{"formula": "V₅Ti(100)", "sg": "Cmmm", "case": "d_slab = 8.6 Å", "xc": "HSE03", "remark": "doubtful: it includes the strain energy of another functional's geometry", "surface energy [J/m²]": 2.40}
{"formula": "ordered Hg₀.₆₂₅Zn₀.₃₇₅Te", "sg": "P1", "case": "Al atom occupying a Zn lattice site (Al_Zn) (site 2 of 3), sublattice concentration 1/6", "xc": "r2SCAN+D4+SOC", "remark": "doubtful: it includes the strain energy of another functional's geometry", "substitution energy [eV]": 0.77}
{"formula": "CuGdOSe(100)", "sg": "P4/nmm", "case": "d_slab = 7.8 Å", "xc": "DFT (PBEsol)", "theoretical band gap [eV]": 0.74}
{"formula": "CaBa₂S₃(100)", "sg": "Immm", "case": "d_slab = 8.6 Å", "xc": "HSE06 hybrid DFT", "surface energy [J/m²]": 0.71}
{"formula": "rock-salt ScAs", "sg": "Fm-3m", "case": "(001) surface, 13.5 Å film", "xc": "SOGGA", "density of states within about 0.2 eV of the Fermi level [states/eV per atom]": 0.140}
{"formula": "InCuSiO₄", "sg": "Imma", "xc": "HSEsol", "theoretical widest gap near the Fermi level [eV]": 1.622, "theoretical gap between filled and empty levels [eV]": 1.622}
{"formula": "CuLaGe₂(001)", "sg": "Cmcm", "case": "d_slab = 8.4 Å", "xc": "MVS", "work function [eV]": 3.84}
{"formula": "ReSSe", "sg": "I-4m2", "case": "As substituting for S, 1 in 8", "xc": "r2SCAN meta-GGA", "lattice constant a [Å]": 6.868, "lattice constant c [Å]": 9.736, "mean distance from the doped site to its 3 nearest neighbours [Å]": 2.455, "change in volume per atom [%]": 0.547}
{"formula": "In₄RhCa", "sg": "Pmma", "case": "Pb atom occupying an In lattice site (Pb_In) (next to 2 Ca, 8 In and 2 Rh), sublattice concentration 1/16", "xc": "DFT (PBEsol)", "remark": "doubtful", "substitution energy [eV]": 0.44}
{"formula": "C40 CrSi₂", "case": "Cu atom occupying a Si lattice site (Cu_Si), sublattice concentration 1/18", "xc": "HSE06 hybrid DFT", "remark": "doubtful: it includes the strain energy of another functional's geometry", "substitution energy [eV]": 1.07}
{"formula": "Ru₂BaAsP", "sg": "I4mm", "case": "Ge atom occupying an As lattice site (Ge_As), sublattice concentration 1/5", "xc": "r2SCAN+rVV10", "density of states within about 0.4 eV of the Fermi level [states/eV per atom]": 0.359}
{"formula": "InAg₂Mg₂", "sg": "P4/mbm", "xc": "PET-OMat-S (machine-learned potential)", "remark": "without LO-TO splitting", "highest zone-center phonon frequency [cm⁻¹]": 241}
{"formula": "Pt₅MoV₄", "sg": "P4/mmm", "xc": "DFT (PBEsol)", "lattice constant a [Å]": 2.675, "lattice constant c [Å]": 19.55, "density [g/cm³]": 15.13, "mean distance to the nearest neighbour [Å]": 2.675, "shortest distance between two atoms [Å]": 2.675}
{"formula": "InB₄Sb₅", "sg": "Cm", "xc": "DFT (PBEsol)", "density of states within about 0.4 eV of the Fermi level [states/eV per atom]": 0.150}
{"formula": "ZrHfC(112̄0)", "sg": "P3m1", "case": "d_slab = 8.2 Å", "xc": "DFT (PBEsol)", "surface energy [J/m²]": 2.51}
{"formula": "TiMoReS6", "sg": "Cm", "xc": "rVV10", "volume [Å³ per atom]": 18.5}
{"formula": "AuAlS2", "sg": "R-3m", "xc": "WC", "mean electron effective mass [electron masses]": 0.30}
{"formula": "Nb4AgSnC2", "sg": "P-6m2", "case": "(11-20) surface, 6.3 Å film", "xc": "HSE06 hybrid DFT", "remark": "doubtful: it includes the strain energy of another functional's geometry", "surface energy [J/m²]": 2.20}
{"formula": "Bi₂SnAu", "sg": "P4/nmm", "case": "Sb atom occupying a Bi lattice site (Sb_Bi) (5-fold site), sublattice concentration 1/16", "xc": "vdW-DF2", "density of states within about 0.4 eV of the Fermi level [states/eV per atom]": 0.550}
{"formula": "Nb₂ZrHfSi₂(100)", "sg": "I4mm", "case": "d_slab = 5.7 Å", "xc": "DFT (PBEsol)", "surface energy [J/m²]": 2.57}
{"formula": "PdNi₄Co", "sg": "P4/mmm", "xc": "r2SCAN meta-GGA", "density of states within about 0.4 eV of the Fermi level [states/eV per atom]": 1.136, "spin polarisation near the Fermi level [%]": -72.65, "largest spin moment on one atom [μB]": 1.975}
{"formula": "Cu₂Ni₂Ru(112̄0)", "sg": "R3̄m", "case": "d_slab = 8.9 Å", "xc": "PET-OMat-S (machine-learned potential)", "surface energy [J/m²]": 2.14}
{"formula": "PbCsI₂Cl", "sg": "Pmn2₁", "xc": "DFT-LDA", "theoretical band gap [eV]": 2.52}
{"formula": "Li2AlGaTe4", "sg": "Pc", "xc": "DFT (PBEsol)", "volume [Å³ per atom]": 29.5}
{"formula": "TaO2", "sg": "I41/a", "xc": "r2SCANh", "theoretical widest gap near the Fermi level [eV]": 2.203, "theoretical gap between filled and empty levels [eV]": 1.079, "expt.": "TaO2 (P42/mnm): band gap = 0.3 eV (film, spectroscopic ellipsometry)"}
{"formula": "CrV₅(101̄0)", "sg": "P6₃/mmc", "case": "d_slab = 4.3 Å", "xc": "DFT (PBEsol)", "work function [eV]": 4.23}
{"formula": "InLa₂(010)", "sg": "Pnma", "case": "d_slab = 8.3 Å", "xc": "DFT (PBEsol)", "surface energy [J/m²]": 0.84}
{"formula": "ordered Cd₀.₂₅Hg₀.₇₅S", "sg": "Amm2", "xc": "TM", "energy of mixing from HgS and CdS in the P42/mnm structure [meV/atom]": 2.944}
{"formula": "Ni₂RhIr(100)", "sg": "I4̄m2", "case": "d_slab = 5.4 Å", "xc": "r2SCAN+rVV10", "theoretical band gap [eV]": 0.00}
{"formula": "MgKSbBr₂Cl₄", "sg": "C2", "xc": "HSE06 hybrid DFT", "volume [Å³ per atom]": 32.0}
{"formula": "SnW₂S₅Te", "sg": "Cm", "xc": "r2SCAN+rVV10", "formation energy [eV per atom]": -0.52}
{"formula": "Ba₂GeNAs(010)", "sg": "P2₁/m", "case": "d_slab = 4.2 Å", "xc": "HSE12", "ionization potential [eV]": 3.40}